DFT results

Q: What does r²SCAN give for ScYO3 in R3c (-1.5% uniaxial strain along [0001])?
A: The hole mass (harmonic mean over directions) is 1.522 m_e, the energy relative to the unstrained cell is 1.543 meV/atom and the uniaxial stress, positive in tension is -2.284 GPa.

Q: What does EAM (force field) give for Fe₃CoPd₄Ni₄ in #25?
A: The bulk modulus is 156 GPa.

Q: What does vdW-DF give for Ta₄GeC₃ in #215 (uniaxial strain ∥ [001]: +1.5%) (remark: without LO-TO splitting)?
A: The highest zone-center phonon is 645 cm-1.

Task: estimate the GGA-PBEsol result for FePdAgIn in F-43m (remark: without LO-TO splitting).
Answer: highest zone-center phonon 173 cm-1

Q: What does MEAM (force field) give for MnNi₄ in #166?
A: The bulk modulus is 174 GPa.

Q: What does GGA-PBE give for Sr₂SnTiO₆ in #87?
A: The calculated band gap is 2.87 eV.

Q: What does DFT-LDA give for BN in #42 (under biaxial strain of +1.2% in the (010) plane) (remark: without LO-TO splitting)?
A: The highest zone-center phonon is 1351 cm-1.
Measurements on unstrained BN (hexagonal, AA' stacking, P63/mmc) find a highest zone-centre phonon of 1366 cm⁻¹ (Raman spectroscopy).

Task: estimate the SevenNet-0+D3(BJ) (machine-learned potential) result for KLaSn₂O₆ in #123.
Answer: elastic constant C44 67.41 GPa, Poisson's ratio (Hill average) 0.275, longitudinal speed of sound in a polycrystal 6.229 km/s, transverse speed of sound in a polycrystal 3.470 km/s and elastic Debye temperature 482.2 K